crystal; symmetry; case; functional; remark; volume per atom [Å³ per atom]; observed
Pb2TiSnO6; Pmm2; -; DFT (PBE); -; 14; -
YRu2Ge2; I4/mmm, #139; -; DFT (r2SCAN); -; 18; volume 17.56 Å³/atom (diffraction)
lithium iron nitride (Li3FeN2); Ibam, #72; uniaxial strain ε = +0.5% along [010]; DFT (PBEsol); -; 9; -
Li2OsFeN6; R-3, #148; -; MACE-MPA-0 (machine-learned potential); -; 10; -
BaCl2; Pnma; -2.4% biaxial strain in the (001) plane; PET-OMAD-S+D3(BJ) (machine-learned potential); -; 27; unstrained BaCl2 (Pnma): volume 29.24 Å³/atom (diffraction)
ErCoMnSi2; I-4m2, #119; -; DFT (PBEsol); not the ground state; 15; -
Cu2ZnHfO4; P-3m1; -; DFT (PBEsol); -; 12; -
Hf5Zr5Pt6; Amm2, #38; -; DFT (r2SCAN); -; 19; -